Calculated properties

| Formula | Space group | Theory | Volume [Å³ per atom] | experiment |
|---|---|---|---|---|
| tetragonal bismuth oxybromide | P4/nmm | r²SCAN | 21.9 | volume 20.64 Å³/atom (diffraction) |